DFT results

Calculations on CdSc₂Se₄ (No. 111) with r²SCAN yield a density of 4.122 g/cm³, a mean distance to the nearest neighbour of 2.587 Å, a lattice constant a of 5.937 Å, a lattice constant c of 5.922 Å and a mean distance from the Sc site to its 4 nearest neighbours of 2.574 Å.
Calculations on Zn4InHg3Al4 (I4mm) with r²SCAN yield a density of 7.987 g/cm³, a mean distance to the nearest neighbour of 2.659 Å, a lattice constant a of 5.747 Å, a lattice constant c of 13.67 Å, a mean distance from In to its 13 nearest neighbours of 3.162 Å and a mean distance from Hg to its 13 nearest neighbours of 3.165 Å.
With GGA-PBEsol, we obtain for Ca2Mg3CdSb4 (Cm) a density of 4.490 g/cm³, a mean distance to the nearest neighbour of 2.917 Å, a lattice constant a of 16.95 Å, a lattice constant b of 4.643 Å, a lattice constant c of 8.021 Å and a β of the conventional cell of 118.2 °.
Calculations on Zn₂AlPN₄ (No. 82) with r²SCAN yield a density of 4.905 g/cm³, a mean distance to the nearest neighbour of 1.777 Å, a lattice constant a of 4.441 Å, a lattice constant c of 8.402 Å and a mean distance from the Al site to its 4 nearest neighbours of 1.870 Å.
Calculations on ScAuOSe (No. 67) with r²SCAN yield a density of 8.156 g/cm³, a mean distance to the nearest neighbour of 2.343 Å, a lattice constant a of 5.361 Å, a lattice constant b of 5.379 Å, a lattice constant c of 9.516 Å and a mean distance from the Sc site to its 4 nearest neighbours of 2.127 Å.
Calculations on Y₂ZnNi₃ (No. 166) with r²SCAN yield a density of 7.277 g/cm³, a mean distance to the nearest neighbour of 2.663 Å, a lattice constant a of 5.225 Å, a lattice constant c of 12.14 Å and a mean distance from the Zn site to its 6 nearest neighbours of 2.524 Å.
Calculations on BaSr2Si6 (R-3) with r²SCAN yield a density of 3.664 g/cm³, a mean distance to the nearest neighbour of 2.692 Å, a lattice constant a of 6.930 Å, a lattice constant c of 15.72 Å, a mean distance from Ba to its 6 nearest neighbours of 3.245 Å and a mean distance from Sr to its 6 nearest neighbours of 3.204 Å.
With r²SCAN, we obtain for Sc₄Bi₂AsTe (No. 65) a density of 6.626 g/cm³, a mean distance to the nearest neighbour of 2.855 Å, a lattice constant a of 8.313 Å, a lattice constant b of 11.71 Å, a lattice constant c of 4.120 Å and a mean distance from Bi to its 6 nearest neighbours of 2.932 Å.
Calculations on RuPdCuGa (No. 47) with r²SCAN yield a density of 10.60 g/cm³, a mean distance to the nearest neighbour of 2.573 Å, a lattice constant a of 3.034 Å, a lattice constant b of 4.156 Å, a lattice constant c of 4.232 Å and a mean distance from the Cu site to its 14 nearest neighbours of 2.760 Å.
Calculations on Hf₃ZrTa₂N₆ (No. 5) with r²SCAN yield a density of 13.10 g/cm³, a mean distance to the nearest neighbour of 2.221 Å, a lattice constant a of 5.494 Å, a lattice constant b of 9.556 Å, a lattice constant c of 5.486 Å and a β of the conventional cell of 109.3 °.
With r²SCAN, we obtain for NaLi₂O₉ (No. 44) a density of 2.415 g/cm³, a mean distance to the nearest neighbour of 1.554 Å, a lattice constant a of 5.054 Å, a lattice constant b of 8.687 Å, a lattice constant c of 5.663 Å and a mean distance from Li to its 6 nearest neighbours of 2.156 Å.
With HSE, we obtain for K₂YO₆I (No. 225) (under biaxial strain of +3% in the (001) plane) a density of 4.456 g/cm³, a mean distance to the nearest neighbour of 2.125 Å, a shortest distance from Y to its first shell of neighbours of 2.190 Å, a longest distance from Y to its first shell of neighbours of 2.338 Å and a strain normal to the (001) plane of -1.151 %.
With r²SCAN, we obtain for In3BP3As (Amm2) a density of 4.819 g/cm³, a mean distance to the nearest neighbour of 2.283 Å, a lattice constant a of 3.995 Å, a lattice constant b of 7.931 Å, a lattice constant c of 11.38 Å and a mean distance from the B site to its 4 nearest neighbours of 2.189 Å.
Calculations on Zr₂PtS₄Se₂ (No. 156) with r2SCAN+D3(BJ) yield a density of 5.498 g/cm³, a mean distance to the nearest neighbour of 2.535 Å, a lattice constant a of 3.669 Å, a lattice constant c of 17.20 Å and a mean distance from the Zr site to its 6 nearest neighbours of 2.589 Å.
Calculations on SnGe₂Te₆ (No. 15) with r²SCAN yield a density of 5.168 g/cm³, a mean distance to the nearest neighbour of 2.617 Å, a lattice constant a of 14.69 Å, a lattice constant b of 14.70 Å, a lattice constant c of 6.748 Å and a β of the conventional cell of 114.7 °.
With GGA-PBEsol, we obtain for SrIn₄Bi₂ (No. 12) a density of 8.083 g/cm³, a mean distance to the nearest neighbour of 3.235 Å, a lattice constant a of 11.40 Å, a lattice constant b of 4.435 Å, a lattice constant c of 8.022 Å and a β of the conventional cell of 102.1 °.
Calculations on NaBaAgSnTe₂S₂ (No. 5) with r²SCAN yield a density of 4.870 g/cm³, a mean distance to the nearest neighbour of 2.685 Å, a lattice constant a of 10.04 Å, a lattice constant b of 8.504 Å, a lattice constant c of 7.418 Å and a β of the conventional cell of 130.5 °.
Calculations on YGaSe2 (Pm) with GGA-PBEsol yield a density of 6.145 g/cm³, a mean distance to the nearest neighbour of 2.627 Å, a lattice constant a of 3.944 Å, a lattice constant b of 4.060 Å, a lattice constant c of 5.683 Å and a β of the conventional cell of 110.0 °.
With r²SCAN, we obtain for K₃Li₃P₂ (No. 166) a density of 1.560 g/cm³, a mean distance to the nearest neighbour of 2.762 Å, a lattice constant a of 5.849 Å, a lattice constant c of 21.57 Å and a mean distance from the Li site to its 2 nearest neighbours of 2.389 Å.
Calculations on Zn5SSe2Te2 (R3m) with GGA-PBEsol yield a density of 5.370 g/cm³, a mean distance to the nearest neighbour of 2.443 Å, a lattice constant a of 4.072 Å, a lattice constant c of 49.87 Å and a mean distance from the Zn site to its 4 nearest neighbours of 2.497 Å.
Calculations on CsRbNiO₂ (No. 63) with HSE yield a density of 4.082 g/cm³, a mean distance to the nearest neighbour of 2.193 Å, a lattice constant a of 6.143 Å, a lattice constant b of 13.40 Å, a lattice constant c of 6.109 Å and a mean distance from Cs to its 5 nearest neighbours of 3.077 Å.
Experiment gives Zr2Si (I4/mcm) a density of 6.04 g/cm³ (Al2Cu type) and a = 6.604, c = 5.314 Å (powder, Debye-Scherrer X-ray diffraction). Calculations on dizirconium silicide (No. 140) with r²SCAN yield a density of 6.007 g/cm³, a mean distance to the nearest neighbour of 2.768 Å, a lattice constant a of 6.628 Å, a lattice constant c of 5.299 Å and a mean distance from the Si site to its 10 nearest neighbours of 2.792 Å.
Calculations on Sc₃TaO₇ (No. 20) with GGA-PBEsol yield a density of 5.612 g/cm³, a mean distance to the nearest neighbour of 2.011 Å, a lattice constant a of 7.197 Å, a lattice constant b of 9.976 Å, a lattice constant c of 7.052 Å and a mean distance from the Sc site to its first shell of neighbours of 2.263 Å.
With r²SCAN, we obtain for Ga₂Al₂B₃P₇ (No. 119) a density of 3.201 g/cm³, a mean distance to the nearest neighbour of 2.155 Å, a lattice constant a of 3.540 Å, a lattice constant c of 36.65 Å and a mean distance from the P site to its 4 nearest neighbours of 2.207 Å.